First-principles data

Crystal	Space group	System	Method	Remark	Result	expt.
AgAlTe2	I-42d	uniaxially strained by +1.6% along [110]	HLE16	-	average high-frequency dielectric constant 6.165; static refractive index n(0) averaged over directions 2.483	-
Ca2SrTi2O7	I4/mmm	-	DFT (r2SCAN)	doubtful: two programs disagree under PBEsol	E_form -3.4 eV atom⁻¹	-
ordered In0.25Al0.75P0.25Sb0.75	R3m	-	DFT (PBEsol)	-	lowest zone-center optical phonon frequency (negative if imaginary) 38.83 cm-1	-
D019 YAl3	P63/mmc	-	HISS	-	computed E_gap 0.0 eV	-
Sr2AlNbO6	Fm-3m	uniaxially strained by +4.5% along [111]	DFT (r2SCAN)	-	low-frequency dielectric constant 32	unstrained Sr2AlNbO6 (Fm-3m): static permittivity 18.7 (polycrystal, 90 K, capacitance bridge)
RbH2I	Pmmn	-	DFT-LDA	-	electron band mass 0.45 m_0	-
BaZnAl3	I4mm	-	DFT (r2SCAN)	-	electronic density of states near the Fermi level (within about 0.2 eV) 0.329 states/eV per atom	-
BaNiSn2Ge	I4mm	-	DFT (PBEsol)	-	lowest zone-center optical phonon frequency (negative if imaginary) 91.76 cm-1; phonon-limited basal-plane resistivity at 300 K 20.80 uOhm cm; phonon-limited electrical resistivity ρ_c at 300 K 27.33 uOhm cm; electron-phonon coupling strength λ 0.321; electron mean free path λ (300 K) 9.523 nm	-